Computed values

Formula & Symmetry & System & Theory & Remark & Result & observed \\
\hline
YPtAuAg & I-4m2 & +1% uniaxial strain along [001], other dimensions held & DFT-HSE06 & - & computed band gap 0.00 eV & - \\
ZrSi$_{5}$N$_{8}$ & R-3m, no. 166 & - & DFT-r2SCAN & - & lowest optical phonon at the zone centre (negative if imaginary) 107.8 cm⁻¹; mean lattice thermal conductivity at 300 K 8.361 W/(m K); lattice thermal conductivity across the c axis at 300 K 7.613 W/(m K); lattice thermal conductivity along the c axis at 300 K 9.855 W/(m K); mean lattice thermal conductivity at 300 K with a single isotope of each element 8.466 W/(m K) & - \\
SrAg$_{2}$GaGe & I4mm, no. 107 & - & MACE-MPA-0 (machine-learned potential) & - & bulk modulus 55 GPa & - \\
KLiCdS2 & I-4m2 & - & PET-MAD-S 1.6 (machine-learned potential) & - & shear modulus (Hill average) 8.40 GPa; Young's modulus (Hill average) 22.82 GPa; elastic constant C11 65.57 GPa; elastic constant C12 6.88 GPa; elastic constant C13 12.49 GPa; elastic constant C33 47.66 GPa & - \\
AgAl & P2$_{1}$3, no. 198 & - & rSCAN & - & density of states within about 0.2 eV of the Fermi level 0.202 states/eV per atom & - \\
La$_{2}$NiPd$_{3}$As$_{4}$ & C222, no. 21 & - & PET-OMat-S (machine-learned potential) & - & highest zone-centre vibration of the computed cell 219.4 cm⁻¹; energy of mixing from LaNi2As2 and LaPd2As2 in the I4/mmm structure 11.74 meV/atom & - \\
Li2AgInCl6 & R3 & - & rSCAN & doubtful: it includes the strain energy of another functional's geometry & energy of formation -1.49 eV/atom & - \\
La$_{6}$Zr$_{3}$O$_{2}$ & I4/mmm, no. 139 & - & r²SCAN+rVV10 & - & volume 27.9 Å³/atom & - \\
LaYInCd & F-43m & - & DFT-PBEsol & - & elastic constant C44 44.32 GPa; Poisson's ratio (Hill average) 0.303; longitudinal speed of sound in a polycrystal 3.688 km/s; transverse speed of sound in a polycrystal 1.961 km/s; elastic Debye temperature 216.4 K & - \\
CaScPt$_{2}$Al & I-4m2, no. 119 & - & DFT-r2SCAN & - & computed band gap 0.00 eV & - \\
Ta$_{2}$HfMoP$_{4}$ & P3m1, no. 156 & - & DFT-PBEsol & - & energy of formation -1.00 eV/atom & - \\
SiC & P4$_{2}$/mnm, no. 136 & (001) in-plane biaxial strain of +1.6%, no out-of-plane cell relaxation & WC & - & computed band gap 1.98 eV & unstrained SiC (phase not stated): band gap = 2.3 eV (298 K, one of two polymorphs) \\
α-Mg$_{2}$C$_{3}$ & - & - & AFQMC & - & cohesive energy 5.061 eV/atom & - \\
BaSrGe & F-43m, no. 216 & - & AM05 & - & lowest optical phonon at the zone centre (negative if imaginary) 99.65 cm⁻¹ & - \\
RbAgBr$_{2}$ & R-3m, no. 166 & constrained to the RbKBr$_{2}$ lattice & DFT-PBEsol & - & lowest optical phonon at the zone centre (negative if imaginary) -45.75 cm⁻¹; mean electronic relative permittivity 3.415; long-wavelength refractive index (mean over directions) 1.848 & - \\
InAlTe$_{3}$ & P2$_{1}$/m, no. 11 & sheared by +3.6% between the [010] and [001] axes & mBEEF & - & computed smallest direct gap 0.997 eV & - \\
Ge$_{5}$S$_{4}$Te & R-3m, no. 166 & - & HISS & - & volume 20.9 Å³/atom & - \\
Hf$_{2}$Ru & P-3m1, no. 164 & - & PET-MAD-S 1.6 (machine-learned potential) & - & energy of formation -0.40 eV/atom & - \\
Rh2CuInB & P4/mmm & - & MACE-MPA-0 (machine-learned potential) & - & lowest optical phonon at the zone centre (negative if imaginary) 76.19 cm⁻¹ & - \\
Ta$_{3}$Se & Pm-3n, no. 223 & - & DFT-PBEsol & - & lowest optical phonon at the zone centre (negative if imaginary) 85.21 cm⁻¹ & - \\
CrNi$_{5}$ & Cmmm, no. 65 & - & DFT-r2SCAN & - & net moment 0.84 μB/atom & - \\
Ba$_{2}$H$_{3}$Br & P-3m1, no. 164 & sheared by +3% between the [11-20] and [1-100] axes & DFT-PBEsol & - & static permittivity 10.9 & - \\
HgWO$_{4}$ & I4$_{1}$/a, no. 88 & - & DFT-PBEsol & - & volume 12.9 Å³/atom & HgWO4 (C2/c): volume = 13.47 Å³/atom (295 K, diffraction) \\
Cs$_{2}$K$_{2}$OBr$_{2}$ & I4/mmm, no. 139 & - & DFT-PBEsol & - & energy of formation -1.59 eV/atom & - \\
GaIn3P3Sb & Cm & - & DFT-PBEsol & - & bulk modulus 59 GPa & - \\
Be$_{2}$SnGeP$_{4}$ & I-4, no. 82 & - & DFT-r2SCAN & - & volume 18.7 Å³/atom & - \\
AsSI & P3m1 & on the lattice of SbSI & MN12-L & - & computed band gap 1.60 eV & - \\
TaNi$_{2}$Sn & Fm-3m, no. 225 & - & DFT (LDA) & - & energy of formation -0.24 eV/atom & - \\
Ba2TiNbO6 & Fm-3m & at 2 GPa & DFT-PBEsol & - & density of states within about 0.2 eV of the Fermi level 0.205 states/eV per atom & - \\
Nb$_{3}$Mo$_{3}$AlSn & R3, no. 146 & - & PET-OMAD-S (machine-learned potential) & - & volume 16.6 Å³/atom & - \\
tetragonal AgGaS$_{2}$ & - & +0.75% uniaxial strain parallel to [001] & DFT-PBEsol & - & volume 21.0 Å³/atom & unstrained AgGaS2 (I-42d): volume = 21.15 Å³/atom (diffraction) \\
Fe3GaSb2 & P6/mmm & - & DFT-PBEsol & - & density of states within about 0.4 eV of the Fermi level 0.950 states/eV per atom; shear modulus (Hill average) 53.69 GPa; Young's modulus (Hill average) 141.6 GPa; elastic constant C11 202.3 GPa; elastic constant C12 127.1 GPa; elastic constant C13 69.89 GPa & - \\